First-principles data

With DFT (PBEsol), we obtain for cubic W (No. 229) an average volume per atom of 16 Å3/atom. Experiment gives it a volume of 15.85 Å³/atom (diffraction).
With r2SCAN meta-GGA, we obtain for trigonal ordered Ta₀.₅Nb₀.₅N (No. 156) (pressurized to 10 GPa) an average volume per atom of 13 Å3/atom.
Calculations on orthorhombic ordered CdSe₀.₅Te₀.₅ (No. 38) with MS2 yield an average volume per atom of 27 Å3/atom.
With PET-OMat-S (machine-learned potential), we obtain for trigonal ZnCoTe₂ (No. 164) (+0.75% uniaxial strain parallel to [11-20]) an average volume per atom of 21 Å3/atom.
With DFT (PBE), we obtain for GaNbC2 (P3m1) an average volume per atom of 14 Å3/atom.
Calculations on Cd2TeS (P4/mmm) with DFT (PBE) yield an average volume per atom of 25 Å3/atom.
Calculations on rhombohedral ordered PbS₀.₅Te₀.₅ (No. 160) with DFT (PBE) yield an average volume per atom of 41 Å3/atom.
Calculations on hexagonal WC (No. 187) (-4.5% isotropic strain within the (0001) plane) with DFT (PBEsol) yield an average volume per atom of 10 Å3/atom. When unstrained WC (P-6m2) is measured, the volume is 10.38 Å³/atom (diffraction).
Calculations on tetragonal ScLa (No. 123) (-2% isotropic strain within the (001) plane) with DFT-LDA yield an average volume per atom of 27 Å3/atom.
Calculations on rhombohedral Al₂Ga₂In₃As₇ (No. 160) with DFT (PBEsol) yield an average volume per atom of 25 Å3/atom.
Calculations on rhombohedral Ag₄AsF (No. 166) with MACE-MPA-0 (machine-learned potential) yield an average volume per atom of 18 Å3/atom.
With PET-OMat-S (machine-learned potential), we obtain for trigonal Ge₂SbAuTe₅ (No. 156) an average volume per atom of 28 Å3/atom.